Calculated properties

LiNbSO (Pmm2), -0.8% uniaxial strain parallel to [100] / DFT-PBE / lattice parameter a 3.187 Å / b-axis length 3.719 Å / lattice constant c 5.166 Å / D_calc 4.011 g/cm3 / average nearest-neighbour interatomic distance 2.078 Å / smallest first-neighbour distance of sulfur 2.390 Å
Sc5In2N7 (R-3m) / DFT-PBE / lattice parameter a 3.246 Å / lattice constant c 55.06 Å / D_calc 5.478 g/cm3 / average nearest-neighbour interatomic distance 2.271 Å / smallest first-neighbour distance of nitrogen 2.251 Å / maximum distance from N to its first-shell neighbors 2.334 Å
ZrTi6N7 (R-3m) / DFT-PBE / lattice parameter a 3.042 Å / lattice constant c 52.18 Å / D_calc 5.676 g/cm3 / average nearest-neighbour interatomic distance 2.140 Å / smallest first-neighbour distance of nitrogen 2.124 Å / maximum distance from N to its first-shell neighbors 2.256 Å
WMoGe2Si2 (P4mm) / DFT-r2SCAN / lattice parameter a 3.265 Å / lattice constant c 8.002 Å / D_calc 9.366 g/cm3 / average nearest-neighbour interatomic distance 2.619 Å
Cs2Pb2Cl3I3 (Pmm2) / DFT-PBE / lattice parameter a 6.062 Å / b-axis length 8.561 Å / lattice constant c 8.724 Å / D_calc 4.281 g/cm3 / average nearest-neighbour interatomic distance 3.131 Å
Ag7CuNi4Sn4 (Pm), -1% (010) biaxial strain / DFT-PBE / lattice parameter a 5.752 Å / b-axis length 4.493 Å / lattice constant c 10.51 Å / D_calc 9.472 g/cm3 / average nearest-neighbour interatomic distance 2.684 Å / smallest first-neighbour distance of silver 2.672 Å
GaGeTe, two-dimensional (2D) nanosheet / DFT-PBE / lattice parameter a 4.117 Å / average nearest-neighbour interatomic distance 2.546 Å / vertical height h between the lowest and highest atoms 8.302 Å
Mo2SeTe3 (P3m1) / rVV10 / lattice parameter a 3.537 Å / lattice constant c 13.95 Å / D_calc 7.184 g/cm3 / average nearest-neighbour interatomic distance 2.704 Å / smallest first-neighbour distance of selenium 2.602 Å / maximum distance from Se to its first-shell neighbors 2.602 Å
MgSnO3 (R3m), -1% (0001) biaxial strain / rev-vdW-DF2 / lattice parameter a 3.235 Å / lattice constant c 22.90 Å / D_calc 4.584 g/cm3 / average nearest-neighbour interatomic distance 2.019 Å / smallest first-neighbour distance of oxygen 1.868 Å / maximum distance from O to its first-shell neighbors 2.125 Å
fluorite-type MgF2 (Fm-3m), under 16 GPa / DFT-PBEsol / lattice parameter a 4.748 Å / D_calc 3.867 g/cm3 / average nearest-neighbour interatomic distance 2.056 Å / smallest first-neighbour distance of magnesium 2.056 Å / maximum distance from Mg to its first-shell neighbors 2.056 Å / (V − V_0)/V_0 -10.35 % [expt.: MgF2 (P42/mnm) at ambient pressure: density = 3.148 g/cm³ (theoretical density)]
GeSi13 (R3m), +1.2% (0001) biaxial strain / DFT-PBEsol / lattice parameter a 3.898 Å / lattice constant c 65.67 Å / D_calc 2.523 g/cm3 / average nearest-neighbour interatomic distance 2.357 Å / smallest first-neighbour distance of germanium 2.391 Å / maximum distance from Ge to its first-shell neighbors 2.402 Å
K3Cl2I (P-6m2), at 8 GPa / DFT (LDA) / lattice parameter a 3.931 Å / lattice constant c 11.36 Å / D_calc 3.443 g/cm3 / average nearest-neighbour interatomic distance 2.908 Å / smallest first-neighbour distance of iodine 3.140 Å / maximum distance from I to its first-shell neighbors 3.140 Å
TiSiO4 (Cmmm), +3% uniaxial strain parallel to [001] / DFT-PBEsol / lattice parameter a 6.159 Å / b-axis length 6.261 Å / lattice constant c 2.869 Å / D_calc 4.201 g/cm3 / average nearest-neighbour interatomic distance 1.829 Å / smallest first-neighbour distance of oxygen 1.787 Å
rocksalt YSe (Fm-3m), under 3 GPa / DFT-PBEsol / lattice parameter a 5.631 Å / D_calc 6.245 g/cm3 / average nearest-neighbour interatomic distance 2.815 Å / smallest first-neighbour distance of selenium 2.815 Å / maximum distance from Se to its first-shell neighbors 2.815 Å / (V − V_0)/V_0 -3.166 % [expt.: YSe (Fm-3m) at ambient pressure: a = 5.75 Å (diffraction)]
CuAl5 (Amm2) / DFT-PBEsol / lattice parameter a 4.495 Å / b-axis length 2.835 Å / lattice constant c 14.46 Å / D_calc 3.577 g/cm3 / average nearest-neighbour interatomic distance 2.720 Å
Sr2ZrSnO6 (I4/m) / DFT-r2SCAN / lattice parameter a 5.742 Å / lattice constant c 8.277 Å / D_calc 5.855 g/cm3 / average nearest-neighbour interatomic distance 2.174 Å / smallest first-neighbour distance of oxygen 2.058 Å / maximum distance from O to its first-shell neighbors 2.086 Å